Calculated properties

GePb3SiC4Sn in P1, #1 by PBEsol (remark: doubtful: the gap is so narrow that the bands may be crossed or inverted) → computed band-gap energy 0.04 eV
LaMnAsO6 in P312, #149 by PBEsol → electron effective mass 1.09 m_e
In3AlPSb3 in Amm2, #38 by PBEsol → K0 50 GPa
GeP in R-3m by HSE06+D3(BJ) → computed band-gap energy 0.00 eV [experiment: GeP (C2/m): band gap 0.9 eV]